Computed values

Formula	Space group	Case	Theory	Result	experiment
ZnSrSi2O6	R-3, no. 148	-	MACE-MPA-0 (machine-learned potential)	elastic constant C44 26.83 GPa; Hill-averaged Poisson ratio 0.293; longitudinal acoustic velocity (polycrystalline average) 7.093 km s⁻¹; transverse elastic wave velocity in the polycrystal 3.836 km s⁻¹; ΘD (elastic) 549.3 K	-
AlCu6Co	P4/mmm, no. 123	-	DFT-r2SCAN	electronic density of states near the Fermi level (within about 0.4 eV) 0.349 states/eV per atom; highest spin magnetic moment among all atomic sites 1.815 μB	-
Pt3Fe	R-3m, no. 166	-	MACE-MPA-0 (machine-learned potential)	elastic constant C44 55.80 GPa; Hill-averaged Poisson ratio 0.361; longitudinal acoustic velocity (polycrystalline average) 4.417 km s⁻¹; transverse elastic wave velocity in the polycrystal 2.060 km s⁻¹; ΘD (elastic) 280.4 K	-
Al3Ni4MgCa2	P-4m2, no. 115	-	WC	electronic density of states near the Fermi level (within about 0.2 eV) 0.577 states/eV per atom	-
Ga3PAsSb	P3m1, no. 156	P3m1 configuration, 33% heteroatomic pairs	DFT-r2SCAN	V/N 23.9 A^3/atom	-
Rb2KCu3Bi2	R-3m	on the lattice of Rb2KCu3Sb2	HSE12	calculated band gap Eg 1.89 eV	-
C8H8Br4	P2_1/c, no. 14	at 1.5 GPa	r2SCAN+D3(BJ)	V/N 12.0 A^3/atom	C8H8Br4 (P21/c) at ambient pressure: volume = 13.40 Å³/atom (173 K, diffraction)
Ir7Hf	Fm-3m, no. 225	-	GFN1-xTB (tight binding)	isotropic shear modulus μ (Hill approximation) 92.32 GPa; modulus of elasticity (Hill average) 232.6 GPa; elastic constant C11 256.6 GPa; elastic constant C12 114.0 GPa; elastic constant C44 109.8 GPa; Hill-averaged Poisson ratio 0.260	-
Sn3Nb2Te10	P-3m1, no. 164	-	rev-vdW-DF2	electronic density of states near the Fermi level (within about 0.4 eV) 0.648 states/eV per atom	-
ordered In0.75Ga0.25Te	-	free-standing 2D crystal, +1.5% uniaxial strain along the shortest lattice vector	DFT-PBEsol	calculated band gap Eg 1.30 eV	-
Cd2Hg2S2TeSe	Cm, no. 8	ordered Cm structure	Stillinger-Weber (force field)	bulk elastic modulus 55 GPa	-
Cr4Mo3	C2/m	-	DFT-r2SCAN	calculated band gap Eg 0.00 eV	-